Crystal, Symmetry, System, experimental value, Method, Average volume per atom [A^3/atom]
Y2Ir2In, Immm, -, -, DFT-LDA, 20.5
Sr3V2O8, R-3m, -1.2% biaxial strain in the (0001) plane, unstrained Sr3V2O8 (R-3m): volume 14.10 Å³/atom (diffraction), DFT (PBEsol), 13.6
SrY₂Te₄, "P2/m, #10", -, -, GAM, 39.0
In2GaAl2N5, R3m, -, -, HISS, 12.3
lithium hexafluoroplumbate, "P3̄1m, #162", -, -, vdW-DF2, 12.0
AlInGa₂P₃As, "Cm, #8", -, -, GFN1-xTB (tight binding), 23.0
Na₂Ni₃, "C2/m, #12", -, -, PET-OMat-S (machine-learned potential), 17.1
Sr₆GeO₈, "Fm3̄m, #225", -, -, vdW-DF3-opt2, 16.8
NbW₄Mo, "C2/m, #12", -1.5% [010] uniaxial strain, -, r2SCAN meta-GGA, 16.1
Cu3PSe4, P-43m, -0.5% biaxial strain in the (001) plane, unstrained Cu3PSe4 (Pmn21): volume 20.45 Å³/atom (diffraction), r2SCAN meta-GGA, 20.4
PtCuAsS2, Cmc21, -, volume 17.45 Å³/atom (diffraction), PET-MAD-S 1.6 (machine-learned potential), 17.6
Sc₄AgAl₃, "I4/mmm, #139", -, -, DFT (PBEsol), 19.1
SrZrN₂, "P4/nmm, #129", -, -, PET-OMat-S (machine-learned potential), 17.2
In₆As₅N, "P31m, #157", -, -, r2SCAN+D4, 25.6
LaHgHfBi₃, "P2₁/m, #11", -, -, optB88-vdW, 30.4
ScInGa2N4, I-4, -, -, r2SCAN meta-GGA, 13.1
In₆P₃As₂Sb, "P4̄m2, #115", -, -, r2SCAN meta-GGA, 28.1
PtZnSi, "F4̄3m, #216", -, -, DFT (PBEsol), 16.1
Pd₅Ge, "C2/m, #12", -, -, PET-OMat-S (machine-learned potential), 15.3
CaBiO₂Cl, "Cmcm, #63", -, -, DFT (PBEsol), 18.2
BaY₂O₃, "C2/m, #12", -, -, DFT (PBEsol), 15.4
CoGa2, P4/mmm, -1% biaxial strain in the (110) plane, -, r2SCAN meta-GGA, 14.5
In₄Al₃Sb₆As, "R3m, #160", -, -, PET-OMAD-S (machine-learned potential), 31.2
Sn2ZrS3Se3, P3m1, at 2 GPa, -, optB88-vdW, 24.0